Simulation summary

crystal	space group	case	theory	remark	result	measured
WRuSi (tungsten ruthenium silicide)	P31m	aluminum substitutional on silicon (3-fold site), 1 in 9	DFT (PBEsol)	-	energy of substitution 1.24 eV	-
hexagonal gallium phosphide	-	(10-10) facet, 10.0 Å film	HSE06@PBE	-	electron affinity (EA) 3.55 eV	GaP (F-43m): electron affinity 4 eV (300 K)
NbTiS4 (niobium titanium sulfide)	Pmn21	-	TPSS	-	density of states N(E) averaged over approximately E_F ± 0.4 eV 0.444 states/eV per atom	-
Sn5ZnO6 (tin zinc oxide)	Pmm2	-	PBE+D3(BJ)	doubtful: the gap is so narrow that the bands may be inverted	harmonic mean of the directional hole effective masses 0.981 mₑ	-
rutile vanadium dioxide	P42/mnm	(100) facet, 9.1 Å film	DFT-LDA	doubtful: it includes the strain energy of another functional's geometry	surface energy σ 1.07 J m-2	-
CsCl-type rubidium iodide	-	(110) facet, 9.2 Å film	hybrid DFT (HSE06)	-	electron affinity (EA) 1.48 eV	RbI (Fm-3m): electron affinity 1.2 eV
GeSi5N8	Pm	neutral missing silicon atom (site 5 of 5), 28-atom cell	DFT (PBE)	-	net spin magnetisation per cell 1.989 μB; maximum spin magnetic moment on a single atom 0.346 μB	-
HfSiC2	R3m	(11-20) facet, 9.8 Å film	DFT (PBE)	-	electron affinity (EA) 2.92 eV	-
BCT-zinc oxide	-	(110) facet, 9.8 Å film	HSE06@PBE	-	valence band maximum below the vacuum level 7.32 eV	ZnO (P63mc): ionisation energy 7.7 eV (hole-blocking layer, quoted as HOMO level)
L10 ZnPd	P4/mmm	platinum substitutional on palladium, 1 in 16	DFT (PBE)	-	energy of substitution -0.04 eV	-
LaCuCoGe2 (lanthanum copper cobalt germanide)	I-4m2	(100) facet, 4.1 Å film	DFT (PBEsol)	-	work function 3.82 eV	-
3R-niobium diselenide	-	-	LDA (VWN)	-	Fermi velocity averaged over the Fermi surface 2.630 10⁵ m/s	-
bct tin	I4/mmm	substitutional arsenic, 1 in 32	DFT (r2SCAN)	-	density of states N(E) averaged over approximately E_F ± 0.4 eV 0.448 states/eV per atom	-
Sr2GaVO6 (strontium gallium vanadium oxide)	Fm-3m	chlorine substitutional on oxygen, 1 in 24	optB88-vdW	-	net spin magnetisation per cell 1.001 μB; maximum spin magnetic moment on a single atom 0.869 μB	-
zinc telluride	-	thin film exposing the (10-10) face, about 11 Å thick, with S for the outermost Te	WC	-	electron affinity (EA) 4.08 eV	-
Ti2CN	R-3m	-	DFT (r2SCAN)	-	length of lattice vector a 3.022 angstrom; c lattice constant 14.87 angstrom	-
PtNiGeSi	Pmc21	-	DFT (PBE)	-	length of lattice vector a 3.549 angstrom; lattice constant b 5.998 angstrom; c lattice constant 5.483 angstrom; volumetric mass density 10.09 g/cm³; mean distance to the closest neighbouring atom 2.366 angstrom; minimum nearest-neighbour distance 2.353 angstrom	-
boron nitride	F-43m	(110) facet, 7.6 Å film	vdW-DF-cx	-	electron affinity (EA) 4.23 eV	BN (cubic, F-43m): electron affinity -0.3 eV
yttrium niobate	I-4m2	-	MACE-MPA-0+D3(BJ) (machine-learned potential)	-	mean atomic volume 15.1 A^3/atom	YNbO4 (C2/c): volume 12.36 Å³/atom (diffraction)
MgCdZnO3 (magnesium cadmium zinc oxide)	P-3m1	gallium substitutional on cadmium, 25% Ga	DFT (PBE)	-	length of lattice vector a 3.087 angstrom; c lattice constant 16.40 angstrom; average bond length at the dopant site (6 nearest neighbors) 2.091 angstrom; per-atom volume change ΔV/V_0 1.464 %	-
FeCrSi2 (iron chromium silicide)	P21	(001) facet, 13.5 Å film	DFT (PBE)	-	magnetic moment per atom 0.34 Bohr magnetons per atom	-
Ti2SiGe	C2/m	(010) facet, 3.7 Å film	PET-MAD-S 1.6 (machine-learned potential)	-	surface energy σ 1.72 J m-2	-
La3Y3Nb2O14 (lanthanum yttrium niobium oxide)	C2	-	rSCAN	-	calculated energy band gap 3.29 eV	-
wurtzite AlP	P63mc	neutral Al-on-P antisite, 36-atom cell	DFT (PBEsol)	doubtful: the moment doesn't fit the electron count, so bands are partly filled on this k-mesh	calculated width of the largest electronic gap close to E_F 0.735 eV; calculated highest occupied to lowest unoccupied eigenvalue gap 0.000 eV	undoped AlP (F-43m): band gap 2.52 eV
Hf4PtS8Se2	-	nanosheet	DFT (PBEsol)	-	electron affinity (EA) 4.99 eV	-
InGaAl2N4 (indium gallium aluminum nitride)	Pm	neutral missing aluminum atom (site 2 of 2), 32-atom cell, from the pure elements	DFT-LDA	doubtful: it includes the strain energy of another functional's geometry	ΔE_f 9.33 eV	-
Li4BaN2 (lithium barium nitride)	I41/amd	-	DFT (PBE)	doubtful	ε_∞ (isotropic average) 7.183	-
manganese disulfide	Pa-3	iron substitutional on manganese, 25% Fe	RPBE	-	density of states N(E) averaged over approximately E_F ± 0.4 eV 0.410 states/eV per atom; spin polarization near E_F -86.43 %; net spin magnetisation per cell 3.016 μB; maximum spin magnetic moment on a single atom 1.198 μB	-
Bi3SbTe6	Pm	nanosheet, 1 layer	r²SCAN+D3(BJ)	-	valence band maximum below the vacuum level 5.46 eV	-
TaNb2Ge6 (tantalum niobium germanide)	C222	-	DFT (PBE)	doubtful: it includes the strain energy of another functional's geometry	E_f -0.28 eV/atom	-
Si3Ge5	P-43m	-	DFT (PBEsol)	-	B_0 78 GPa	-
Co-Ir compound CoIr	P4/mmm	-	DFT-LDA	-	density of states N(E) averaged over approximately E_F ± 0.4 eV 1.356 states/eV per atom; spin polarization near E_F -5.17 %; maximum spin magnetic moment on a single atom 0.868 μB	-